{"formula": "Pb5Ge6C", "sg": "Pm, #6", "xc": "DFT-PBEsol", "volume per atom [A^3/atom]": 24.5}
{"formula": "AgCu2BiF8", "sg": "I-4, #82", "case": "uniaxial strain ∥ [110]: -2.4%", "xc": "PET-MAD-S 1.6 (machine-learned potential)", "volume per atom [A^3/atom]": 13.4}
{"formula": "nickel titanium oxide (NiTiO3)", "sg": "R32, #155", "case": "(0001)-plane biaxial strain: -1.5%", "xc": "rigid-ion Morse (force field)", "remark": "not the ground state", "volume per atom [A^3/atom]": 10.0, "experimental value": "unstrained NiTiO3 (R-3): volume = 10.08 Å³/atom (diffraction)"}
{"formula": "cubic BZO", "case": "(110)-plane biaxial strain: -1%", "xc": "DFT-PBEsol", "volume per atom [A^3/atom]": 14.4, "experimental value": "unstrained BaZrO3 (Pm-3m): volume = 14.73 Å³/atom (diffraction)"}
{"formula": "Ag2Cu2AlInGa2Se4Te4", "sg": "C2, #5", "case": "(100)-plane biaxial strain: +2%", "xc": "DFT-PBEsol", "volume per atom [A^3/atom]": 26.8}
{"formula": "TiWO5", "sg": "Pmc21, #26", "case": "uniaxial strain ∥ [100]: -0.75%", "xc": "PET-OMAD-S (machine-learned potential)", "volume per atom [A^3/atom]": 15.8}
{"formula": "Ba2Cu2Cr2TeS5", "sg": "Pm, #6", "xc": "DFT-HSE06", "volume per atom [A^3/atom]": 22.1}
{"formula": "C4H10Br2CuN10", "sg": "P-1, #2", "case": "pressure: 2 GPa", "xc": "r2SCAN+rVV10", "volume per atom [A^3/atom]": 9.7, "experimental value": "C4H10Br2CuN10 (P-1) at ambient pressure: volume = 11.06 Å³/atom (295 K, diffraction)"}
{"formula": "C2N2S2Se", "sg": "Pnma, #62", "case": "pressure: 1 GPa", "xc": "r2SCAN+D3(BJ)", "volume per atom [A^3/atom]": 18.0, "experimental value": "C2N2S2Se (Pnma) at ambient pressure: volume = 20.39 Å³/atom (diffraction)"}
{"formula": "TaVGe", "sg": "Imma, #74", "xc": "DFT-PBEsol", "volume per atom [A^3/atom]": 14.7}
{"formula": "MgZrN2", "sg": "P3m1, #156", "xc": "DFT-HSE06", "volume per atom [A^3/atom]": 12.6}
{"formula": "Cu2Bi2O7", "sg": "C2/m, #12", "xc": "DFT-r2SCAN", "volume per atom [A^3/atom]": 14.6}
{"formula": "LiSe", "sg": "Cmce, #64", "xc": "DFT-PBEsol", "remark": "doubtful: it relaxed to a cell whose proportions differ from the given one's by over 8%", "volume per atom [A^3/atom]": 18.2}
{"formula": "Ta5W2", "sg": "I4/mmm, #139", "xc": "DFT-r2SCAN", "volume per atom [A^3/atom]": 17.4}
{"formula": "AgAlSTe", "sg": "C2, #5", "case": "C2 ordered phase", "xc": "DFT-PBEsol", "volume per atom [A^3/atom]": 24.7}
{"formula": "Zr4Co", "sg": "Ibam, #72", "xc": "MACE-MPA-0 (machine-learned potential)", "volume per atom [A^3/atom]": 20.5}
{"formula": "HfV2N", "sg": "P4/nmm, #129", "xc": "r2SCAN+SOC", "volume per atom [A^3/atom]": 12.7}
{"formula": "La2Ni2SnSiN2", "sg": "P4mm, #99", "xc": "r2SCAN-L", "volume per atom [A^3/atom]": 16.7}
{"formula": "C8H8Br4", "sg": "P21/c, #14", "case": "pressure: 2 GPa", "xc": "PET-OMat-S+D3(BJ) (machine-learned potential)", "volume per atom [A^3/atom]": 11.6, "experimental value": "C8H8Br4 (P21/c) at ambient pressure: volume = 13.40 Å³/atom (173 K, diffraction)"}
{"formula": "Mn2SnSe4", "sg": "I-42m, #121", "xc": "PET-OMat-S (machine-learned potential)", "remark": "doubtful: it relaxed to a cell whose proportions differ from the given one's by over 8%", "volume per atom [A^3/atom]": 28.6}
{"formula": "Cs2IrF6", "sg": "Fm-3m", "xc": "DFT-r2SCAN", "volume per atom [A^3/atom]": 20.3, "experimental value": "Cs2IrF6 (P-3m1): volume = 18.78 Å³/atom (296 K, diffraction)"}
{"formula": "TiO", "sg": "P-62m", "xc": "LAK", "volume per atom [A^3/atom]": 10.6, "experimental value": "TiO (Fm-3m): volume = 9.11 Å³/atom (diffraction)"}
{"formula": "silver indium telluride (AgInTe2)", "sg": "I-42d, #122", "case": "pressure: 3 GPa", "xc": "MACE-MPA-0 (machine-learned potential)", "volume per atom [A^3/atom]": 32.7, "experimental value": "AgInTe2 (I-42d) at ambient pressure: volume = 33.02 Å³/atom (diffraction)"}
{"formula": "LaPd2Ga", "sg": "P63/mmc", "xc": "BEEF-vdW", "volume per atom [A^3/atom]": 21.3}
{"formula": "Cu4BeZnGe2Se6Te2", "sg": "Pm, #6", "case": "(001)-plane biaxial strain: -0.8%", "xc": "BEEF-vdW", "volume per atom [A^3/atom]": 23.4}
{"formula": "KCdN3O6", "sg": "R3", "xc": "SevenNet-l3i5 (machine-learned potential)", "volume per atom [A^3/atom]": 14.7, "experimental value": "volume = 13.80 Å³/atom (diffraction)"}
{"formula": "Mn4FeRu3Ni4Ga4", "sg": "P-43m, #215", "case": "uniaxial strain ∥ [111]: +1.5%", "xc": "DFT-r2SCAN", "volume per atom [A^3/atom]": 12.6}
{"formula": "In3Se2S", "sg": "P3m1, #156", "case": "pressure: 6 GPa", "xc": "MACE-MPA-0+D3(BJ) (machine-learned potential)", "volume per atom [A^3/atom]": 24.9}
{"formula": "TiTe", "sg": "P-6m2", "xc": "HISS", "volume per atom [A^3/atom]": 20.4, "experimental value": "TiTe (P63/mmc): volume = 20.34 Å³/atom (diffraction)"}
{"formula": "Pt5GeP", "sg": "P4/mmm", "xc": "GAM", "volume per atom [A^3/atom]": 15.3}
{"formula": "MgZnSe2", "sg": "P1, #1", "xc": "DFT-HSE06", "volume per atom [A^3/atom]": 24.7}
{"formula": "YBr3", "sg": "R-3", "xc": "DFT (LDA)", "volume per atom [A^3/atom]": 31.7}